Calculated properties

formula	space group	case	theory	remark	result	expt.
AuSn5P4	I4/mmm	(1 0 0)-oriented surface, 3.9 Å film	HSE	doubtful: it includes the strain energy of another functional's geometry	surface energy 0.37 J/m²	-
Cr2Ta2C3	P-1	zirconium-for-tantalum substitution, 1 in 10	r²SCAN+SOC	-	density of states within about 0.4 eV of the Fermi level 0.471 states/eV per atom	-
Hf4NiGe4	C2/m	(1 1 0)-oriented surface, 6.9 Å film	GGA-PBEsol	-	surface energy 2.24 J/m²	-
ZrRuNiIn	F-43m	(1 1 0)-oriented surface, 6.7 Å film	HSE12s	-	work function 4.21 eV	-
TiSiGe	Pm	-	r²SCAN	-	elastic Debye temperature 561.9 K	-
AgInTe2	I-42d	-	LDA	-	elastic constant C44 20.99 GPa; Poisson's ratio (Hill average) 0.369; longitudinal speed of sound in a polycrystal 3.427 km/s; transverse speed of sound in a polycrystal 1.559 km/s; elastic Debye temperature 164.7 K	longitudinal speed of sound 3.159 km/s (diamond-like, ceramic, ultrasonic resonance interference), transverse speed of sound 1.504 km/s (polycrystal, 295 K, ultrasonic pulse-echo), Debye temperature 156 K (chalcopyrite, calorimetric, 0 K value, low-temperature specific heat)
In2NP	Pmm2	-	r²SCAN+D4	-	computed gap between filled and empty levels 0.000 eV	-
cubic antiperovskite Sr3SnO	-	calcium-for-strontium substitution, 1 in 24	GGA-PBEsol	-	substitution energy -0.09 eV	-